compound  symmetry  case  functional  remark  result  experimental value
intermetallic ScNiBe  #63  -  DFT-r2SCAN  -  volumetric mass density 4.81 g/cm^3; cohesive energy of the solid 4.54 eV atom⁻¹; DOS at the Fermi level 0.65 per eV per atom  -
BaRh₂B₂C  #139  -  DFT-PBE  -  bulk modulus K 149 GPa  -
InCrF₆ (indium chromium fluoride)  #148  -  r2SCAN+U  the magnetic order is undecided  highest magnetic moment on any atom 2.41 μB; magnetic polarization J 0.33 T; min(E_non-FM) − EFM 0.0 meV per magnetic atom  -
Rb₂Pb₃O₇ (rubidium lead oxide)  #5  -  r2SCAN+rVV10  -  volumetric mass density 7.92 g/cm^3; cohesive energy of the solid 3.83 eV atom⁻¹  -
intermetallic ReOs₉  #160  -  DFT-r2SCAN  -  bulk modulus K 426 GPa  -
Na₂CoO₃ (sodium cobalt oxide)  #36  -  r2SCAN+U  -  highest magnetic moment on any atom 2.90 μB; magnetic polarization J 0.00 T; min(E_non-FM) − EFM -223 meV per magnetic atom  -
BeCN₂  #115  -  DFT-r2SCAN  -  formation energy per atom -0.34 eV atom⁻¹  -
Ca2FeGaO5  Ima2  -  r2SCAN+U  -  formation energy per atom -2.60 eV atom⁻¹  -
Mn₂FeSb₂ (manganese iron antimonide)  #72  -  DFT-r2SCAN  -  anisotropy field μ0H_A (self-consistent r2SCAN) 0.8 T; self-consistent magnetic hardness factor κ at the r2SCAN level 0.77; upper bound on (BH)_max from self-consistent r2SCAN 93 kJ/m³; magnetic polarization (J = μ_0M) from r2SCAN 0.68 T  -
CsSnBrCl₂ perovskite  #123  -  HSEsol  -  volume 35.4 Å^3/atom  -
intermetallic PrPd₂In₇  #139  -  DFT-r2SCAN  -  volumetric mass density 8.20 g/cm^3; E_compound − E_competing phases -8 meV per atom; DOS at the Fermi level 0.27 per eV per atom  -
Tl₄WO₅ (thallium tungsten oxide)  #82  -  DFT-HSE06  -  theoretical direct band gap 3.07 eV  -
intermetallic LaIr₃  #166  spin-restricted  DFT-PBE  -  bulk modulus K 185 GPa  -
BaSrMgWO₆  #216  -  DFT-HSE06  -  magnetic moment 0.00 Bohr magnetons per atom  -
beta-Ag₃VO₄  -  -  DFT-r2SCAN  -  volume 15.2 Å^3/atom  Ag3VO4 (C2/c): volume = 14.55 Å³/atom (153 K, diffraction)
LuCu₂Si₂ (lutetium copper silicide)  #139  -  DFT-r2SCAN  -  modulus of rigidity 79.2 GPa; Young modulus 197 GPa  -
LiMn₂F₇ (lithium manganese fluoride)  #15  -  r2SCAN+U  -  theoretical specific energy as a cathode material for lithium batteries 576 Wh/kg  -
M'-ErTaO₄  -  -  DFT-r2SCAN  -  formation energy per atom -3.60 eV atom⁻¹  -
FeVMoO₇ (iron vanadium molybdenum oxide)  #2  -  DFT-r2SCAN  -  volumetric mass density 3.66 g/cm^3; cohesive energy of the solid 5.61 eV atom⁻¹  -
intermetallic Lu₂Pt₂Sn  #127  -  DFT-PBE  -  theoretical band gap 0.00 eV  -
KAg(OH)₂  #12  -  DFT-HSE06  -  magnetic moment 0.00 Bohr magnetons per atom  -
hP12-WB₂  -  -  DFT-r2SCAN  -  bulk modulus K 337 GPa  bulk modulus = 349 GPa (powder, ultrasonic)
CuBS2  Pna21  -  DFT-r2SCAN  -  volumetric mass density 4.08 g/cm^3; E_compound − E_competing phases -12 meV per atom; cohesive energy of the solid 4.43 eV atom⁻¹  -
TlIBr2  R-3m  -  r2SCAN+rVV10  -  magnetic moment 0.00 Bohr magnetons per atom  -